DFT results

Task: estimate the MACE-MPA-0 (machine-learned potential) result for NiPdF₆ (R3̄).
Answer: softest optical mode frequency at q = 0 (negative if unstable) 123.3 cm^-1

Q: What does DFT (PBEsol) give for Sn₂MgS₃ (Immm)?
A: The softest optical mode frequency at q = 0 (negative if unstable) is 44.12 cm^-1.

Q: What does PET-OMat-S (machine-learned potential) give for Zn₂CuTa₃ (P4/mmm)?
A: The softest optical mode frequency at q = 0 (negative if unstable) is 76.09 cm^-1.

Task: estimate the DFT (PBEsol) result for CuAu-ordered CuInTe2 (P-4m2).
Answer: softest optical mode frequency at q = 0 (negative if unstable) 44.86 cm^-1, orientation-averaged phonon thermal conductivity at 300 K 9.072 W/m-K, phonon thermal conductivity perpendicular to the c-axis at 300 K 9.573 W/m-K, phonon thermal conductivity along the c-axis at 300 K 8.069 W/m-K and isotropic average of the lattice thermal conductivity tensor at 300 K in the absence of isotopic disorder 9.217 W/m-K
As measured, CuInTe2 (I-42d) has a thermal conductivity of 5.64 W/(m K) (polycrystal, 295 K, less the electrons' part, laser flash). As measured, CuInTe2 (chalcopyrite, I-42d) has a thermal conductivity of 4.9 W/(m K) (300 K).

Q: What does CHGNet 0.3.0 (machine-learned potential) give for CoPdAgIn (Pmmm) (+4.5% shear strain between [001] and [010]) (remark: doubtful: it relaxed to a cell whose proportions differ from the given one's by over 8%)?
A: The softest optical mode frequency at q = 0 (negative if unstable) is 91.84 cm^-1.

Q: What does MACE-MPA-0+D3(BJ) (machine-learned potential) give for trigonal Se (P3121) (-0.75% uniaxial strain along [1-100])?
A: The softest optical mode frequency at q = 0 (negative if unstable) is 84.44 cm^-1.

Q: What does N12 give for CrTi₂Mg (P4/mmm) (at the lattice parameters of MgTi₂Mo)?
A: The softest optical mode frequency at q = 0 (negative if unstable) is 101.9 cm^-1.

Task: estimate the r2SCAN meta-GGA result for Cr3Si-type AuV₃ (at the lattice parameters of V₃Ga).
Answer: softest optical mode frequency at q = 0 (negative if unstable) 105.6 cm^-1

Task: estimate the r2SCAN meta-GGA result for Pd₃AgTa₆ (Amm2) (at the lattice parameters of Ta₆AgAu₃).
Answer: softest optical mode frequency at q = 0 (negative if unstable) 56.94 cm^-1

Task: estimate the DFT (PBEsol) result for Pb₂Be₂P₃Sb (C2) (at the lattice parameters of Be₂Sn₂P₃Sb).
Answer: softest optical mode frequency at q = 0 (negative if unstable) 54.29 cm^-1

Q: What does SevenNet-l3i5 (machine-learned potential) give for tetragonal perovskite potassium metaniobate?
A: The softest optical mode frequency at q = 0 (negative if unstable) is -122.0 cm^-1.

Q: What does DFT (PBEsol) give for RaAuSeF (P4/nmm) (-1% biaxial strain in the (110) plane)?
A: The softest optical mode frequency at q = 0 (negative if unstable) is -57.02 cm^-1.

Task: estimate the PET-OMat-S+D3(BJ) (machine-learned potential) result for PbSi₄C₅ (R3m).
Answer: softest optical mode frequency at q = 0 (negative if unstable) 71.19 cm^-1, orientation-averaged phonon thermal conductivity at 300 K 100.2 W/m-K, phonon thermal conductivity perpendicular to the c-axis at 300 K 138.4 W/m-K, phonon thermal conductivity along the c-axis at 300 K 23.82 W/m-K and isotropic average of the lattice thermal conductivity tensor at 300 K in the absence of isotopic disorder 107.9 W/m-K

Q: What does rVV10 give for NbWSe2Te2 (P3m1)?
A: The softest optical mode frequency at q = 0 (negative if unstable) is 20.52 cm^-1.

Q: What does DFT-LDA give for BaGe₂ (barium digermanide) (P3̄m1) (at the lattice parameters of BaSi₂)?
A: The softest optical mode frequency at q = 0 (negative if unstable) is 123.4 cm^-1.

Task: estimate the r2SCAN meta-GGA result for AlGa₃InN₅ (R3m).
Answer: softest optical mode frequency at q = 0 (negative if unstable) 71.62 cm^-1, orientation-averaged phonon thermal conductivity at 300 K 68.90 W/m-K, phonon thermal conductivity perpendicular to the c-axis at 300 K 86.75 W/m-K and isotropic average of the lattice thermal conductivity tensor at 300 K in the absence of isotopic disorder 74.53 W/m-K

Q: What does r2SCAN meta-GGA give for Al₃InP₃Sb (P3m1)?
A: The softest optical mode frequency at q = 0 (negative if unstable) is 51.25 cm^-1.

Task: estimate the r2SCAN meta-GGA result for AgAuAl2O4 (P-6m2) (+1% uniaxial strain along [0001]).
Answer: softest optical mode frequency at q = 0 (negative if unstable) 58.36 cm^-1, orientation-averaged phonon thermal conductivity at 300 K 34.44 W/m-K, phonon thermal conductivity perpendicular to the c-axis at 300 K 39.46 W/m-K, phonon thermal conductivity along the c-axis at 300 K 24.40 W/m-K and isotropic average of the lattice thermal conductivity tensor at 300 K in the absence of isotopic disorder 34.68 W/m-K

Task: estimate the HSE06 hybrid DFT result for LiMgSr₂ (P4mm).
Answer: softest optical mode frequency at q = 0 (negative if unstable) 59.75 cm^-1

Task: estimate the DFT (PBEsol) result for TaTi₂ScO₈ (I4̄m2).
Answer: softest optical mode frequency at q = 0 (negative if unstable) 100.5 cm^-1, average electronic part of the relative permittivity 5.520, directionally averaged long-wavelength refractive index 2.349 and linear birefringence (e-ray index minus o-ray index) 0.177

Q: What does DFT (PBEsol) give for FeAu2Rh (I-4m2) (at 4 GPa)?
A: The softest optical mode frequency at q = 0 (negative if unstable) is 124.5 cm^-1.

Q: What does DFT (PBEsol) give for chalcopyrite CuInS2 (I-42d)?
A: The softest optical mode frequency at q = 0 (negative if unstable) is 72.39 cm^-1, the orientation-averaged phonon thermal conductivity at 300 K is 11.77 W/m-K, the phonon thermal conductivity perpendicular to the c-axis at 300 K is 11.55 W/m-K, the phonon thermal conductivity along the c-axis at 300 K is 12.21 W/m-K and the isotropic average of the lattice thermal conductivity tensor at 300 K in the absence of isotopic disorder is 11.84 W/m-K.
In the lab, it shows a thermal conductivity of 0.037 W/(cm K) (chalcopyrite).

Task: estimate the DFT (PBEsol) result for BaPdAs2 (Cmcm).
Answer: softest optical mode frequency at q = 0 (negative if unstable) 68.19 cm^-1

Q: What does DFT (PBEsol) give for Cd2ThS4 (Cmmm)?
A: The softest optical mode frequency at q = 0 (negative if unstable) is 17.73 cm^-1.

Task: estimate the PET-MAD-S 1.6 (machine-learned potential) result for CaHfP (P4/nmm).
Answer: softest optical mode frequency at q = 0 (negative if unstable) 131.1 cm^-1

Task: estimate the r2SCAN meta-GGA result for Al₄N₃P (P3m1) (at the lattice parameters of Ga₄N₃P).
Answer: softest optical mode frequency at q = 0 (negative if unstable) 116.9 cm^-1

Task: estimate the DFT (PBEsol) result for AlGaIn₃Sb₅ (Imm2).
Answer: softest optical mode frequency at q = 0 (negative if unstable) 33.78 cm^-1, orientation-averaged phonon thermal conductivity at 300 K 8.737 W/m-K and isotropic average of the lattice thermal conductivity tensor at 300 K in the absence of isotopic disorder 8.790 W/m-K

Task: estimate the DFT (PBEsol) result for GaTa₂C MAX phase (P6₃/mmc).
Answer: softest optical mode frequency at q = 0 (negative if unstable) 63.17 cm^-1

Task: estimate the PET-MAD-S 1.6 (machine-learned potential) result for InZn₂AgSe₄ (I4̄2m).
Answer: softest optical mode frequency at q = 0 (negative if unstable) 43.80 cm^-1

Task: estimate the DFT (PBEsol) result for SrCaNCl (R-3m).
Answer: softest optical mode frequency at q = 0 (negative if unstable) 53.29 cm^-1, average electronic part of the relative permittivity 4.814, directionally averaged long-wavelength refractive index 2.194 and linear birefringence (e-ray index minus o-ray index) -0.096

Task: estimate the r2SCAN meta-GGA result for Sc₆SiGeC₂ (Fm3̄m).
Answer: softest optical mode frequency at q = 0 (negative if unstable) 81.88 cm^-1

Task: estimate the r2SCAN meta-GGA result for FeMnF₆ (R3̄) (remark: not the ground state).
Answer: softest optical mode frequency at q = 0 (negative if unstable) -648.8 cm^-1